Simulation summary

At the PBEsol level, Cd₄SeSTe₂ in No. 10 shows a density of 7.075 g/cm^3, a mean NN distance of 2.829 angstrom, a cell parameter a of 7.022 angstrom, a b of 4.041 angstrom, a c lattice constant of 7.140 angstrom and a conventional unit-cell parameter β of 109.1 degrees.
At the PBEsol level, Ga₄AlSb₅ in No. 82 shows a density of 5.286 g/cm^3, a mean NN distance of 2.650 angstrom, a cell parameter a of 9.686 angstrom, a c lattice constant of 6.126 angstrom and an average distance from the Sb site to its 4 nearest neighbors of 2.653 angstrom.
At the PBEsol level, CoSi in Pnma shows a density of 6.349 g/cm^3, a mean NN distance of 2.264 angstrom, a cell parameter a of 5.300 angstrom, a b of 2.884 angstrom, a c lattice constant of 5.957 angstrom and an average distance from the Co site to its 10 nearest neighbors of 2.482 angstrom. As measured, CoSi (FeSi type, P213) has a density of 6.571 g/cm³ (X-ray).
At the PBE level, Ba₃TaHf₂O₉ in No. 123 shows a density of 8.310 g/cm^3, a mean NN distance of 2.251 angstrom, a cell parameter a of 4.173 angstrom, a c lattice constant of 12.55 angstrom and an average distance from the Hf site to its 6 nearest neighbors of 2.097 angstrom.
According to PBEsol, cesium hexaiodostannate double perovskite (under biaxial strain of -0.75% in the (001) plane) has a density of 4.965 g/cm^3, a mean NN distance of 3.133 angstrom, a shortest center-to-vertex distance in the I coordination polyhedron of 2.869 angstrom, a first-shell I bond distance (max.) of 2.874 angstrom and a relative change in the (001) interplanar spacing of 1.032 %.
At the PBE level, TaNbCN in No. 25 shows a density of 11.07 g/cm^3 and a mean NN distance of 2.233 angstrom.
At the PBEsol level, In₂Cu in No. 225 (uniaxial [001] strain of +1.6%) shows a density of 7.873 g/cm^3, a mean NN distance of 2.718 angstrom, a shortest center-to-vertex distance in the In coordination polyhedron of 2.718 angstrom, a first-shell In bond distance (max.) of 2.718 angstrom and an average transverse strain of -0.403 %.
According to PBE, Hf2NbMoSi4 in Pmmm has a density of 8.337 g/cm^3, a mean NN distance of 2.610 angstrom, a cell parameter a of 3.653 angstrom, a b of 4.723 angstrom, a c lattice constant of 7.598 angstrom and an average distance from the Nb site to its 4 nearest neighbors of 2.591 angstrom.
At the PBE level, platinum silicide (PtSi) in No. 198 shows a density of 12.17 g/cm^3, a mean NN distance of 2.463 angstrom, a cell parameter a of 4.957 angstrom and an average distance from the Pt site to its 13 nearest neighbors of 2.913 angstrom. As measured, PtSi (Pnma) has a density of 12.4 g/cm³ (300 K).
At the PBEsol level, rutile platinum dioxide shows a density of 11.53 g/cm^3, a mean NN distance of 1.979 angstrom, a cell parameter a of 4.519 angstrom, a c lattice constant of 3.203 angstrom and an average distance from the Pt site to its 6 nearest neighbors of 2.000 angstrom. In experiments on it, a = 4.485, c = 3.13 Å (powder). In experiments on PtO2 (phase not stated), the density is 10200 kg/m³ (298 K).
According to PBE, ilmenite zinc metastannate has a density of 6.458 g/cm^3, a mean NN distance of 2.058 angstrom, a cell parameter a of 5.378 angstrom, a c lattice constant of 14.29 angstrom and a minimum pair distance r_min around Sn sites of 2.071 angstrom. Measurements on ZnSnO3 (R-3) find a = 5.284, c = 14.091 Å (ilmenite, powder X-ray diffraction).
According to PBEsol, SbBPAs in No. 160 has a density of 4.866 g/cm^3, a mean NN distance of 2.137 angstrom, a cell parameter a of 3.516 angstrom, a c lattice constant of 22.80 angstrom and an average distance from the Sb site to its 4 nearest neighbors of 2.779 angstrom.
At the r2SCAN level, Cd5SeTe4 in R3m shows a density of 5.632 g/cm^3, a mean NN distance of 2.783 angstrom, a cell parameter a of 4.581 angstrom, a c lattice constant of 56.04 angstrom and an average distance from the Cd site to its 4 nearest neighbors of 2.805 angstrom.
According to PBEsol, cubic titanium dioxide in No. 225 has a density of 4.880 g/cm^3, a mean NN distance of 2.067 angstrom, a cell parameter a of 4.773 angstrom and an average distance from the Ti site to its 8 nearest neighbors of 2.067 angstrom. Measurements on TiO2 (rutile, P42/mnm) find a density of 4.3 g/cm³ (298 K).
At the PBEsol level, cerium (Ce) in No. 229 shows a density of 9.491 g/cm^3, a mean NN distance of 3.170 angstrom, a cell parameter a of 3.660 angstrom and a minimum pair distance r_min around Ce sites of 3.170 angstrom. In the lab, Ce (Fm-3m) shows a density of 6.77 g/cm³ (298 K).
At the LDA level, GaInAsSb in R3m shows a density of 5.729 g/cm^3, a mean NN distance of 2.580 angstrom, a cell parameter a of 4.262 angstrom, a c lattice constant of 21.07 angstrom and an average distance from the In site to its 4 nearest neighbors of 2.678 angstrom.